DFT results

formula & space group & case & theory & remark & result & observed \\
\hline
wurtzite cadmium sulphide(10-10) & - & slab thickness = 7.3 Å & HSE06@PBE & - & VBM depth below vacuum 6.63 eV & CdS (P63mc): ionisation energy = 7.26 eV (photoemission) \\
ScGa2AlO6 & R3 & - & DFT-PBEsol & - & unit-cell parameter a 5.025 Å; lattice parameter c 13.60 Å & - \\
AlB$_2$P$_2$Sb & P3m1 & - & HSE06@PBE & - & calculated band-gap energy 1.10 eV & - \\
PtRhO$_4$ & Cmmm & - & SCAN & - & density of electronic states g(E) within roughly 0.4 eV on either side of the Fermi level 0.502 states/eV per atom & - \\
GaInSSe & P3m1 & ultrathin sheet, layer count 2 & DFT (LDA) & - & calculated band-gap energy 1.02 eV & - \\
Bi$_2$FeSe$_4$ & R-3m & ultrathin sheet, thickness 1 layer & rev-vdW-DF2 & - & density of electronic states g(E) within roughly 0.2 eV on either side of the Fermi level 0.525 states/eV per atom; electron spin polarization in an energy window around E$_F$ -96.35 %; largest local magnetic moment (spin contribution) 3.275 μ_B & - \\
FeMgF$_4$(100) & Cmmm & slab thickness = 13.4 Å & DFT-PBEsol & - & E$_{vac}$ − E$_F$ 5.52 eV & - \\
BiSb3Te5Se & - & sheet & DFT-PBEsol & - & E$_{mix}$ (reference: BiSb$_3$Te$_6$ and BiSb$_3$Se$_6$ sheets of the same type) 9.688 meV/atom & - \\
BN (boron nitride) & Fmm2 & ultrathin sheet, layer count 3 & HSE06@PBE & - & electron affinity χ 1.41 eV & BN (cubic, F-43m): electron affinity = -0.3 eV \\
Zr$_4$SeS$_7$ & - & ultrathin sheet & DFT-PBEsol & - & electron affinity χ 5.42 eV & - \\
Cs2PbGeI4Br2 & I4/mmm & - & DFT-PBEsol & - & heat of formation -1.17 eV atom⁻¹ & - \\
KYAl8 & C2/m & (010) surface, 8.6 Å film & PET-OMat-S (machine-learned potential) & - & surface energy γ 0.72 J m-2 & - \\
LaIrSi3 & I4mm & - & optB88-vdW & - & density of electronic states g(E) within roughly 0.4 eV on either side of the Fermi level 0.322 states/eV per atom & - \\
TiNaRbF$_6$ & F-43m & - & DFT-PBEsol & - & calculated band-gap energy 4.77 eV & - \\
AlGa$_3$As$_4$(010) & Cm & slab thickness = 10.2 Å & DFT-PBE & - & surface energy γ 0.52 J m-2 & - \\
cubic gallium arsenide & - & - & DFT-PBE & - & bulk elastic modulus 60 GPa & bulk modulus = 77 GPa (zincblende) \\
CdH2O2 & P-3m1 & sheet, 4 layers & r2SCAN+rVV10 & - & calculated minimum vertical band gap 2.393 eV & - \\
Sn$_2$GeSSe$_5$ & Cm & ultrathin sheet, layer count 3 & PET-OMat-S+D3(BJ) (machine-learned potential) & - & energy of cleavage 0.38 J m-2 & - \\
LiNaH$_2$ & P4/mmm & - & DFT-PBEsol & - & ω$_{max}$(Γ) of the simulation cell 1012 cm-1; mixing energy relative to LiH and NaH in the Fm-3m structure 65.34 meV/atom & - \\
RhGe & Pnma & (100) surface, 5.7 Å film & DFT-r2SCAN & doubtful: it includes the strain energy of another functional's geometry & surface energy γ 2.14 J m-2 & - \\
NbTa$_2$HfO$_8$ & Imm2 & - & DFT-PBE & - & density of electronic states g(E) within roughly 0.4 eV on either side of the Fermi level 0.373 states/eV per atom & - \\
PdSeS(100) & Pca2$_1$ & slab thickness = 5.8 Å & DFT-PBEsol & - & electron affinity χ 4.70 eV & - \\
ZrHfS$_2$Se$_2$ & P3m1 & P$_{Se}$ center (next to 3 Hf), substituted fraction x = 1/8 & PBE+D3(BJ) & - & unit-cell parameter a 3.656 Å; lattice parameter c 11.66 Å; ⟨d⟩ from the doped site to its 3 NNs 2.569 Å; relative change in volume per atom -2.101 % & - \\
InSb3SeTe5 & Pm & sheet, 2 layers & optB88-vdW & doubtful: the gap is so narrow that the bands may be crossed or inverted & calculated minimum vertical band gap 0.433 eV & - \\